How well do first-principles methods describe RbNdS2 (R-3m)?

Lattice constant a
- calculated, DFT (PBEsol): 4.142 Å
- expt.: 4.194 Å (293 K, diffraction)

Lattice constant c
- calculated, DFT (PBEsol): 22.62 Å
- expt.: 22.89 Å (α-NaFeO2 type, X-ray diffraction)
- expt.: 22.894 Å

Volume
- calculated, CHGNet 0.3.0 (machine-learned potential): 30.03 Å³/atom
- calculated, r²SCANh: 29.5 Å³/atom
- calculated, r2SCAN meta-GGA: 29.54 Å³/atom
- calculated, SevenNet-0+D3(BJ) (machine-learned potential): 28.75 Å³/atom
- calculated, DFT (PBE): 29.86 Å³/atom
- calculated, DFT (PBEsol): 28.01 Å³/atom
- calculated, PET-OMat-S (machine-learned potential): 29.84 Å³/atom
- calculated, r²SCAN+rVV10: 29.04 Å³/atom
- expt.: 29.06 Å³/atom (293 K, diffraction)